First-principles data

double perovskite barium ferromolybdate (Fm-3m) by MACE-MPA-0 (machine-learned potential) -> average volume per atom 13.8 Å³ per atom [measured: volume 13.13 Å³/atom (diffraction)]
AuCuTe (Cmcm) by MACE-MPA-0 (machine-learned potential) -> average volume per atom 23.5 Å³ per atom
C2Cl16Si6 (P-1) by r2SCAN+D3(BJ) (remark: without LO-TO splitting) -> highest phonon wavenumber at q = 0 (without LO–TO splitting) 869 cm^-1
CoNiP (P4/nmm), (100) biaxial strain, ε = -3% by GGA-PBEsol (remark: doubtful: the average over energy may be far from the value at the Fermi level itself, and can even change the other way) -> electronic DOS in a window of about ±0.2 eV centered on the Fermi energy 0.200 states/eV per atom
Ti2NbCu6Al3 (P4/mmm), -1.5% biaxial strain in the (001) plane by PET-OMat-S (machine-learned potential) -> average volume per atom 13.8 Å³ per atom
Heusler NbNi2Sn by r²SCAN -> elastic tensor component C44 83.26 GPa, Poisson's ratio (Voigt–Reuss–Hill average) 0.380, longitudinal wave speed cL in a polycrystal 5.199 km s⁻¹, transverse elastic wave velocity in the polycrystal 2.289 km s⁻¹, Debye temperature ΘD from the average sound velocity 315.3 K [measured: Debye temperature 208 K (Heusler)]
cadmium metaniobate (C2/m), (001) biaxial strain, ε = -2.4% by PET-OMAD-S (machine-learned potential) -> E(ε) − E(0) 10.55 meV/atom, ⟨σ∥⟩ (tension positive) -5.270 GPa
NbSn4S6Se4 (P3m1) by r2SCAN+D3(BJ) -> formation enthalpy -0.62 eV/atom
CaMn2Sb2 (P-3m1), with the lattice vectors of CaMn2Bi2 by HSE -> electronic DOS in a window of about ±0.2 eV centered on the Fermi energy 0.126 states/eV per atom, spin polarization ratio near the Fermi energy -50.32 %, maximum local spin moment 4.456 Bohr magnetons [measured: unstrained CaMn2Sb2 (P-3m1): ordered moment 3.46 μB (for Mn, neutron diffraction)]
RhSi2 (Fm-3m) by r²SCAN -> compression modulus 173 GPa
Mg2PbO4 (C2/m) by MACE-MPA-0+D3(BJ) (machine-learned potential) -> formation enthalpy -2.08 eV/atom
CaVO2H (P4/mmm) by r²SCAN -> maximum local spin moment 1.622 Bohr magnetons
Pd6AlSb (Amm2) by HSE -> calculated bandgap 0.00 eV
Na2Hg2CaBi2 (R-3m) by r2SCAN+SOC -> electronic DOS in a window of about ±0.2 eV centered on the Fermi energy 0.331 states/eV per atom
W3MoCu2Al10 (P4/mmm), +1% biaxial strain parallel to (001), zero out-of-plane strain by HSE -> calculated bandgap 0.00 eV
RbKSrCr2O8 (R3m), +4.5% biaxial strain parallel to (0001), zero out-of-plane strain by r²SCAN -> E(ε) − E(0) 16.72 meV/atom, ⟨σ∥⟩ (tension positive) 3.429 GPa